First-principles data

TiTa2NbC4 (Cmmm), Ge substitutional on C (next to 1 Nb, 4 Ta and 1 Ti), with 12.5% germanium by DFT (LDA) => lattice parameter a 6.379 Å, unit-cell edge length b 8.936 Å, lattice parameter c 3.191 Å, mean dopant-site bond length (CN = 6) 2.400 Å, relative variation of the volume per atom 7.482 %
CeCu2Ge2 (I4/mmm), (100) surface, 4.2 Å film by DFT-r2SCAN => electron work function 4.01 eV
MgCuClBr3 (Cm) by DFT (LDA) => mean density of states in a window of roughly ±0.2 eV centred on E_F 0.811 states/eV per atom, maximum local spin moment 0.000 Bohr magnetons
(1 1 0) WCu surface (P4/mmm), 3.7 Å slab by DFT-PBE => average nearest-neighbour interatomic distance 2.536 Å, geometric slab thickness excluding atomic radii 1.769 Å, shortest interatomic distance 2.498 Å
MoTe2, As substituting for Te in a sheet, 12.5% As by DFT-HSE06 => calculated max. energy gap near E_F 0.525 eV, calculated electronic gap between occupied and empty levels 0.483 eV, total magnetic moment per cell 1 Bohr magnetons, maximum local spin moment 0.276 Bohr magnetons
InAl2P2As (P3m1) by SevenNet-0 (machine-learned potential) => Voigt–Reuss–Hill shear modulus 30.97 GPa, VRH-averaged elastic modulus E 81.04 GPa, elastic tensor component C11 117.0 GPa, elastic tensor component C12 49.78 GPa, elastic tensor component C13 45.15 GPa, elastic tensor component C33 120.1 GPa
LiNaAg2O2 (C2/c), neutral Na-on-Li antisite, 24-atom cell, from the pure elements by MACE-MPA-0 (machine-learned potential) => E_form 0.54 eV
L10 PtPd (P4/mmm) by DFT-PBEsol => volume per atom 14.7 A^3/atom
Li2ZrMoO6 (R-3) by DFT (LDA) => min. optical phonon freq. at Γ (imag. as negative) 90.39 cm^-1, average electronic part of the relative permittivity 6.353, static refractive index n(0) averaged over directions 2.521, birefringence (n_e − n_o) 0.067
rock-salt CsH (Fm-3m) by DFT-PBE => volume per atom 33.9 A^3/atom [observed: volume 32.40 Å³/atom (diffraction)]
beta-TiCl3 (P63/mcm), Zr substitutional on Ti, with 16.7% zirconium by rev-vdW-DF2 => lattice parameter a 6.203 Å, lattice parameter c 5.711 Å, mean dopant-site bond length (CN = 6) 2.505 Å, relative variation of the volume per atom 2.220 %
W3GeSi5 (Cm) by rSCAN => mean density of states in a window of roughly ±0.4 eV centred on E_F 0.115 states/eV per atom
WMoS4 (P-3m1) by HSEsol => calculated max. energy gap near E_F 1.317 eV, calculated electronic gap between occupied and empty levels 1.317 eV [observed: WMoS4 (alloy, P63/mmc): band gap 1.4 eV (photoluminescence at ambient conditions)]
WMo (Cmmm), (100) surface, 9.4 Å film by DFT (LDA) => mean density of states in a window of roughly ±0.2 eV centred on E_F 0.979 states/eV per atom
PdSn (Pnma), (100) surface, 12.2 Å film by rev-vdW-DF2 (remark: doubtful: it includes the strain energy of another functional's geometry) => surface energy 1.28 J m-2
LiAg2 (P-3m1) by SCAN => volume per atom 16.3 A^3/atom
(1 1 0) TiCo2Hg surface (Fm-3m), 4.3 Å slab by DFT-PBE => electron work function 4.35 eV
(11-20) ScGaN2 surface (P3m1), 6.8 Å slab by DFT-PBE => electron affinity (EA) 2.51 eV
TaMoS3Se (P3m1), P substitutional on S (site 1 of 3), 1/12 substitution by r2SCAN+D3(BJ) => mean density of states in a window of roughly ±0.4 eV centred on E_F 0.342 states/eV per atom
HfZrO4 (P21) by DFT-r2SCAN => heat of formation -3.77 eV atom⁻¹
(0 0 1) AlTaO4 surface (C2/m), 12.3 Å slab by r2SCAN+D3(BJ)-ATM => electron affinity (EA) 2.76 eV
WSeTe, P substitutional on Se in a sheet, 1/12 substitution by DFT-r2SCAN (remark: doubtful) => electron affinity (EA) 5.03 eV
CoCu, film with its surfaces parallel to the (11-20) planes, ~7 Å thick, outermost Co replaced by Al by DFT-PBEsol => electron work function 4.36 eV
(1 0 0) ScInGaN3 surface (P21/m), 16.7 Å slab by PET-OMAD-S (machine-learned potential) => surface energy 2.53 J m-2